Formula  Space group  Case  Functional  Result  experiment
SnZrSe4  Pmn21  Ta(Zr) defect, 1 in 4  r²SCAN+D3(BJ)  unit-cell edge length a 3.764 Å; length of lattice vector b 6.699 Å; ⟨d_NN⟩ (dopant site, 6-fold coordination) 2.606 Å; volume change per atom -0.791 %  -
Pb2As3O6Br  P21/m  S(Br) defect, 1 in 4  HSE06  unit-cell edge length a 8.437 Å; length of lattice vector b 5.383 Å; unit-cell parameter c 10.91 Å; ⟨d_NN⟩ (dopant site, 21-fold coordination) 3.800 Å; volume change per atom -0.212 %  -
molybdenum oxytrichloride  C2  -  r²SCAN+rVV10  unit-cell edge length a 12.15 Å; length of lattice vector b 3.916 Å; unit-cell parameter c 10.64 Å  -
Cr2GaRbO8  C2/m  -  HSE06  unit-cell edge length a 8.824 Å; length of lattice vector b 5.415 Å; unit-cell parameter c 8.129 Å  -
AlVZnO4  Imma  Mn(V) defect, 1 in 4  r2SCAN  unit-cell edge length a 5.739 Å; length of lattice vector b 5.797 Å; unit-cell parameter c 8.428 Å; ⟨d_NN⟩ (dopant site, 6-fold coordination) 2.010 Å; volume change per atom -0.201 %  -
chromium thiophosphate  C2/m  -  r²SCAN+rVV10  unit-cell edge length a 10.88 Å; length of lattice vector b 7.267 Å; unit-cell parameter c 6.150 Å  a = 10.857, b = 7.248, c = 6.142 Å (powder X-ray diffraction, on the paper's own axes)
AgPd3Hf2  P4mm  -  r2SCAN  unit-cell edge length a 3.445 Å; unit-cell parameter c 8.695 Å  -
monazite-type bismuth(III) phosphate  -  Si(P) defect, 12.5% Si  r2SCAN  unit-cell edge length a 6.510 Å; length of lattice vector b 7.002 Å; unit-cell parameter c 8.143 Å; ⟨d_NN⟩ (dopant site, 4-fold coordination) 1.633 Å; volume change per atom 0.468 %  -